Computed values

According to PBE, ReMn2Cu3Al6 (C2/m, #12) has a lattice constant a of 12.29 Å, a lattice constant b of 4.112 Å, a lattice constant c of 7.615 Å, a density of 6.634 g/cm³, a mean distance to the nearest neighbour of 2.576 Å and a β of the conventional cell of 122.4 °.
According to GLLB-SC, ordered Mg0.5Zn0.5O (Pmn21, #31) (biaxially strained by +1.6% in the (001) plane) has a computed band gap of 4.02 eV. In the lab, Mg0.5Zn0.5O (alloy, P63mc) shows a band gap of 4.5 eV (film).
According to PBE, molybdenum disulfide (R-3m, #166) has a density of states within about 0.2 eV of the Fermi level of 0.332 states/eV per atom.
According to CHGNet 0.3.0 (machine-learned potential), WNi (P4/mmm, #123) (biaxially strained by +0.8% in the (001) plane) has a lowest optical phonon at the zone centre (negative if imaginary) of 133.2 cm⁻¹.
According to PBE+U, beta-europium orthosilicate has a largest spin moment on one atom of 6.740 μB. In experiments on it, the ordered moment is 6.45 μB (for Eu, saturation magnetization per Eu ion).
According to optB88-vdW, ordered PbS0.5Se0.5 (P4/mmm, #123) has a formation energy of -0.67 eV/atom.
According to PET-OMat-S (machine-learned potential), Ba2OS (R-3m, #166) (biaxially strained by +1% in the (0001) plane) has an energy relative to the unstrained cell of 1.528 meV/atom and a mean in-plane stress, positive in tension of 0.890 GPa.
At the PBEsol level, ThPt2Si2 (I4/mmm, #139) shows a volume of 17.6 Å³/atom.
According to HSE06, MnSnS3 (R3, #146) has a computed band gap of 0.00 eV.
At the PBE+U level, CoBiVO5 (P-1, #2) shows a largest spin moment on one atom of 2.720 μB.
According to PBE, HfZr3N4 (P4/mmm) (-2.4% biaxial strain in the (001) plane) has a strain normal to the (001) plane of 1.151 %.
According to PBEsol+D3(BJ), CdHgZn2S4 (P3m1, #156) (biaxially strained by +3% in the (0001) plane) has a hole mass (harmonic mean over directions) of 0.418 m_e, an energy relative to the unstrained cell of 12.59 meV/atom and a mean in-plane stress, positive in tension of 2.965 GPa.